{"formula": "Cu2LiGe", "sg": "Fm-3m", "xc": "r2SCAN, at 300 K with vibrations", "V(300 K) from r2SCAN with phonon contributions [Å³ per atom]": 12.71, "experiment": "volume 12.78 Å³/atom (diffraction)"}
{"formula": "ZrOTe", "sg": "P4/nmm", "xc": "r2SCAN+rVV10, at 300 K with vibrations", "V(300 K) from r2SCAN with phonon contributions [Å³ per atom]": 20.14}
{"formula": "Mg2FeC6N6", "sg": "P-31m", "xc": "r2SCAN, at 300 K with vibrations", "V(300 K) from r2SCAN with phonon contributions [Å³ per atom]": 13.25}
{"formula": "SnAs2O7", "sg": "C2", "xc": "r2SCAN, at 300 K with vibrations", "V(300 K) from r2SCAN with phonon contributions [Å³ per atom]": 13.45}
{"formula": "Lu4Ba3O9", "sg": "R3", "xc": "r2SCAN, at 300 K with vibrations", "V(300 K) from r2SCAN with phonon contributions [Å³ per atom]": 16.33, "experiment": "volume 16.24 Å³/atom (diffraction)"}
{"formula": "BeCN2", "sg": "Cm", "xc": "r2SCAN+rVV10, at 300 K with vibrations", "V(300 K) from r2SCAN with phonon contributions [Å³ per atom]": 9.14}
{"formula": "IrBaSbF", "sg": "P4/mmm", "xc": "r2SCAN, at 300 K with vibrations", "V(300 K) from r2SCAN with phonon contributions [Å³ per atom]": 23.04}
{"formula": "ScBC", "sg": "P63/mmc", "xc": "r2SCAN, at 300 K with vibrations", "V(300 K) from r2SCAN with phonon contributions [Å³ per atom]": 9.04}
{"formula": "Sr(OH)2", "sg": "Pnma", "xc": "r2SCAN+rVV10, at 300 K with vibrations", "V(300 K) from r2SCAN with phonon contributions [Å³ per atom]": 11.67}
{"formula": "AuLu2KO4", "sg": "P-3m1", "xc": "r2SCAN+rVV10, at 300 K with vibrations", "V(300 K) from r2SCAN with phonon contributions [Å³ per atom]": 15.35}
{"formula": "CdO2H2", "sg": "Pmn2_1", "xc": "r2SCAN+D4, at 300 K with vibrations", "V(300 K) from r2SCAN with phonon contributions [Å³ per atom]": 9.89, "experiment": "CdO2H2 (Cm): volume 9.85 Å³/atom (diffraction)"}
{"formula": "BeSiO3", "sg": "Aem2", "xc": "r2SCAN, at 300 K with vibrations", "V(300 K) from r2SCAN with phonon contributions [Å³ per atom]": 10.61}